At the r²SCAN+rVV10 level, rhombohedral CaZrN2 (space group R-3m) (at 4.5 GPa) shows a mean atomic volume of 12.9 Å3/atom. At the SG4 level, monoclinic GeSiCSn (space group Cc) shows a mean atomic volume of 17.5 Å3/atom. At the PBEsol+U level, tetragonal CaMg6In2 (space group P4/mmm) shows a mean atomic volume of 24.6 Å3/atom. According to PBEsol, monoclinic Ba2Y2O5 (space group C2/m) has a mean atomic volume of 16.9 Å3/atom. At the HSE06 level, rhombohedral Sc2Se3 (scandium sesquiselenide) (space group R-3c) shows a mean atomic volume of 24.2 Å3/atom. According to PBEsol, tetragonal Cs4Li4Te3Se (space group I4mm) has a mean atomic volume of 32.4 Å3/atom. According to mBEEF, cubic Ti6PdSn (space group Pm-3) has a mean atomic volume of 16.7 Å3/atom. At the BEEF-vdW level, tetragonal Sc2GaAlN4 (space group P4/mmm) shows a mean atomic volume of 10.5 Å3/atom. According to PBEsol, rhombohedral Ga4As3Sb (space group R3m) has a mean atomic volume of 24.1 Å3/atom. According to HSE06, tetragonal LaCr2Si2C (space group P4/mmm) has a mean atomic volume of 14.2 Å3/atom. According to HSE06, orthorhombic IrGa2 (space group Immm) has a mean atomic volume of 14.3 Å3/atom. Measurements on IrGa2 (Cmcm) find a volume of 15.32 Å³/atom (diffraction). According to rev-vdW-DF2, Cs2LiScCl6 (space group Fm-3m) (at 1 GPa) has a mean atomic volume of 26.0 Å3/atom. Experimentally, Cs2LiScCl6 (R-3m) at ambient pressure has a volume of 27.66 Å³/atom (diffraction). According to r2SCAN, CrCo2GaC (space group P4/mmm) has a mean atomic volume of 10.8 Å3/atom. At the PBEsol level, tetragonal RuRh2Zn (space group I-4m2) shows a mean atomic volume of 13.4 Å3/atom. According to r2SCAN, tetragonal Cs2ZnCl4 (caesium tetrachlorozincate) (space group I4/mmm) has a mean atomic volume of 31.1 Å3/atom. At the r2SCAN level, monoclinic Cu2ZnSnS2TeSe (space group Cm) shows a mean atomic volume of 22.7 Å3/atom. According to SevenNet-l3i5 (machine-learned potential), tetragonal PbVO2H (space group P4/mmm) (remark: not the ground state; doubtful: it relaxed to a cell whose proportions differ from the given one's by over 8%) has a mean atomic volume of 12.5 Å3/atom. At the PBEsol level, hexagonal Y3CuZn3Si2 (space group P-62m) shows a mean atomic volume of 18.1 Å3/atom. At the LDA level, rhombohedral Zr3S2Se4 (space group R3) (at 0.5 GPa) shows a mean atomic volume of 22.6 Å3/atom. At the LDA level, RuPtAl2 (space group Pmmm) shows a mean atomic volume of 13.4 Å3/atom. At the PET-OMat-S (machine-learned potential) level, orthorhombic MgPd5 (space group Cmmm) shows a mean atomic volume of 15.5 Å3/atom. At the LDA level, trigonal PbClBr (space group P3m1) shows a mean atomic volume of 30.6 Å3/atom. According to r²SCAN+SOC, CsGaSe2 (space group C2/c) has a mean atomic volume of 35.0 Å3/atom. At the HSE12 level, rhombohedral Sn6PbSi3 (space group R3m) shows a mean atomic volume of 30.6 Å3/atom. According to MACE-MPA-0 (machine-learned potential), monoclinic BaSrPtBr (space group P21/m) has a mean atomic volume of 33.7 Å3/atom. At the r2SCAN level, tetragonal Ta2Nb (space group I4/mmm) shows a mean atomic volume of 18.0 Å3/atom. According to r2SCAN, MgZr3 (space group I4/mmm) (+0.75% biaxial strain in the (001) plane) has a mean atomic volume of 22.7 Å3/atom. According to MS-B86bl, hexagonal CaPtP (space group P63/mmc) has a mean atomic volume of 20.4 Å3/atom. At the rVV10 level, monoclinic InGa5Se6 (space group Cm) shows a mean atomic volume of 26.4 Å3/atom. According to HSE06, ScNi4In (space group Cmmm) has a mean atomic volume of 14.3 Å3/atom. At the LDA level, CsScS2 (space group P-3m1) shows a mean atomic volume of 24.1 Å3/atom. At the PBEsol level, Pb3SnS2Se2 (space group Cmmm) shows a mean atomic volume of 26.5 Å3/atom.